With PET-OMat-S (machine-learned potential), we obtain for rock-salt lead telluride [Fm-3m, cubic] ((001) plane strained biaxially by +1%) a volume per atom of 36.1 A^3/atom. Measurements on unstrained PbTe (Fm-3m) find a volume of 33.61 Å³/atom (298 K, diffraction). Calculations on GaHfNi2 [Fm-3m, cubic] with r2SCAN meta-GGA yield a volume per atom of 13.6 A^3/atom. In experiments on it, the volume is 13.81 Å³/atom (diffraction). Calculations on AlGaP2 [P-4m2, tetragonal] with DFT (PBEsol) yield a volume per atom of 20.3 A^3/atom. Calculations on wurtzite BP [P63mc] (+1% biaxial strain in the (0001) plane) with GFN1-xTB (tight binding) yield a volume per atom of 12.2 A^3/atom. Measurements on unstrained BP (F-43m) find a volume of 11.77 Å³/atom (diffraction).